First-principles data

[DFT-r2SCAN] YRh3B2 in No. 191, aluminum replacing boron, 1 of 12 replaced: electronic density of states near the Fermi level (within about 0.4 eV) = 0.352 states/eV per atom
[CHGNet 0.3.0 (machine-learned potential)] BaVRuO6 in P312 (remark: not the ground state): elastic stiffness c44 = 24.51 GPa, Poisson's ratio (Voigt–Reuss–Hill average) = 0.347, v_L (polycrystal) = 4.647 km/s, S-wave velocity of the polycrystalline material = 2.248 km/s, elastic Debye temperature θ_D = 306.1 K
[DFT-HSE06] cubic SrSnO3 in No. 221: volume = 13.4 Å³ per atom; vs experiment: SrSnO3 (Pnma): volume = 13.07 Å³/atom (diffraction)
[DFT-HSE06] Ga6P2As3Sb in Pmm2 (remark: doubtful: it includes the strain energy of another functional's geometry): formation energy per atom = -0.42 eV/atom
[TM] Nb4Mo3WB4 in No. 8 (remark: doubtful: it includes the strain energy of another functional's geometry): E_mix (ref. NbMoB and NbWB, both Cmcm) = -0.542 meV per atom
[SCAN+rVV10] Zn2In4SeS7 in No. 6: calculated band gap = 0.63 eV
[DFT-HSE06] (11-20)-oriented SrAgP surface in No. 194, film thickness 8.7 Å: electron affinity = 2.88 eV
[DFT (LDA)] Y3Zn4Al7 in C2/m, Ga substituting for Zn (9-fold site), 1 in 12: electronic density of states near the Fermi level (within about 0.4 eV) = 0.360 states/eV per atom
[DFT-HSE06] chalcopyrite ZnSiP2 in I-42d, Mn substituting for Si, 1 in 10 (remark: doubtful: it includes the strain energy of another functional's geometry): ΔE_sub = 1.90 eV
[DFT-r2SCAN] ZnSiO3 ilmenite, silver replacing zinc, 1 of 8 replaced: lattice constant a = 4.762 angstrom, cell parameter along the c axis = 13.97 angstrom, average distance from the dopant site to its 3 nearest neighbors = 2.131 angstrom, atomic volume change ΔΩ/Ω_0 = 2.060 %
[WC] (110)-oriented Cu2SnS2Se surface in No. 36, film thickness 5.8 Å: ionization potential = 5.06 eV
[DFT-r2SCAN] Sc4RuCo3 in No. 123, tantalum replacing scandium (next to 8 Co), 1 of 16 replaced (remark: doubtful): net spin magnetisation per cell = 3.662 Bohr magnetons
[PBEsol+DMFT] γ′-TaCo3, aluminum replacing cobalt, 1 of 24 replaced: max. long-lived d moment (PM state) = 0.267 Bohr magnetons, max. instantaneous d moment = 1.449 Bohr magnetons
[HSE12s] U2O2Te in No. 139: maximum local spin moment = 2.060 Bohr magnetons
[DFT-r2SCAN] Pt6Ge3Si in Amm2: volume = 15.9 Å³ per atom
[DFT-r2SCAN] PbSnSSe in No. 8, arsenic replacing sulfur (site 1 of 2), 1 of 9 replaced (remark: doubtful: the cells may differ in a second way, such as a distortion that only some of them made, so their differences needn't come from the stated change): lattice constant a = 7.333 angstrom, lattice constant b = 12.65 angstrom, cell parameter along the c axis = 7.501 angstrom, atomic volume change ΔΩ/Ω_0 = -1.946 %